Computed values

monoclinic WO3 (space group P2_1/c, #14), using the r²SCAN-relaxed structure by HSE06 → calculated electronic band gap 2.93 eV; vs expt.: band gap = 2.8 eV (monoclinic)
CsOH (space group Cmc2_1, #36) by HSE06 → calculated electronic band gap 5.27 eV
K2AgVS4 (space group Fddd, #70), lattice parameters and atomic positions from r2SCAN+rVV10 by G0W0@HSE06 → calculated electronic band gap 2.83 eV
cotunnite-type SnCl2 by r2SCAN → calculated electronic band gap 3.43 eV; vs expt.: band gap = 3.9 eV (300 K, diffuse reflectance)
perovskite KMgF3 (space group Pm-3m, #221) by r2SCAN-L → calculated electronic band gap 7.80 eV
KSb (space group P2_1/c, #14) by r2SCAN+rVV10, corrected for spin-orbit coupling → calculated electronic band gap 0.91 eV; vs expt.: band gap = 0.9 eV
SmBiW2O9 (space group Pnma, #62) by r2SCAN0 (remark: 4f levels left out) → calculated electronic band gap 5.47 eV
ZnSnSb2 (space group I-42d, #122) by PBE0 → calculated electronic band gap 1.04 eV; vs expt.: band gap = 0.4 eV (chalcopyrite)
Ga2Sn2S5 (space group Pna2_1, #33), using the r²SCAN-relaxed structure by mTASK → calculated electronic band gap 2.79 eV; vs expt.: Ga2Sn2S5 (orthorhombic): band gap = 2.02 eV
cubic CdF2 by RPBE → calculated electronic band gap 2.93 eV; vs expt.: band gap = 8.0 eV (approximate)
Al2W3O12 (space group Pbcn, #60) by r2SCAN0 → calculated electronic band gap 7.39 eV
alpha-Mg3Bi2 (space group P-3m1, #164) by optB86b-vdW → calculated electronic band gap 0.00 eV; vs expt.: Mg3Bi2 (amorphous): optical gap = 0.42 eV (film, annealed at 200 K, 40.4 at.% Bi, optical absorption)
Ba4B11O20F (space group Cmc2_1, #36), using the r²SCAN-relaxed structure by HISS → calculated electronic band gap 7.55 eV
vacancy-ordered double perovskite Rb2TeBr6 by r2SCAN → calculated electronic band gap 2.15 eV; vs expt.: optical gap = 2.07 eV (powder, UV-visible absorption edge)
spinel ZnSc2S4, using the r²SCAN-relaxed structure by an optimally tuned hybrid with spin-orbit coupling → calculated electronic band gap 1.97 eV; vs expt.: band gap = 2.07 eV (powder, diffuse reflectance)
Cd2SiO4 (space group Fddd) by RPBE → calculated electronic band gap 1.49 eV
Bi2Mo3O12 (space group P21/c), on the r2SCAN structure by CAM-B3LYP → calculated electronic band gap 6.60 eV; vs expt.: band gap = 2.88 eV
AgAsSe2 (space group R-3m, #166) by B3LYP → calculated electronic band gap 0.78 eV; vs expt.: AgAsSe2 (rocksalt (B1), Fm-3m): band gap = 0.9 eV
chalcopyrite CdSnAs2 (space group I-42d, #122), using the HSE06-relaxed structure by QSGW → calculated electronic band gap 0.27 eV; vs expt.: band gap = 0.26 eV (chalcopyrite, 298 K)
Bi2I4O13 (space group P2_12_12_1, #19) by r2SCAN → calculated electronic band gap 3.62 eV
Tl2TeBr6 (space group P4/mnc, #128) by PBE+D3 (remark: D3 may have made this false) → calculated electronic band gap 1.90 eV; vs expt.: optical gap = 2.06 eV (optical)
B3 BeS by PBE0 → calculated electronic band gap 4.78 eV; vs expt.: band gap = 5.5 eV
chalcopyrite CdSiAs2, using the r²SCAN-relaxed structure by PBE0 → calculated electronic band gap 2.02 eV; vs expt.: band gap = 1.55 eV
KZn4(BO3)3 (space group P2/c, #13) by vdW-DF2 → calculated electronic band gap 2.52 eV